Simulation summary

According to vdW-DF2, Cu4Zn2SnGeSe8 in C2 (at 1 GPa) has a volume of 25.2 Å³/atom.
According to DFT-LDA, InPt3 in I4/mmm (+0.8% uniaxial strain along [110]) has a volume of 15.9 Å³/atom. In the lab, unstrained InPt3 (Pm-3m) shows a volume of 15.86 Å³/atom (diffraction).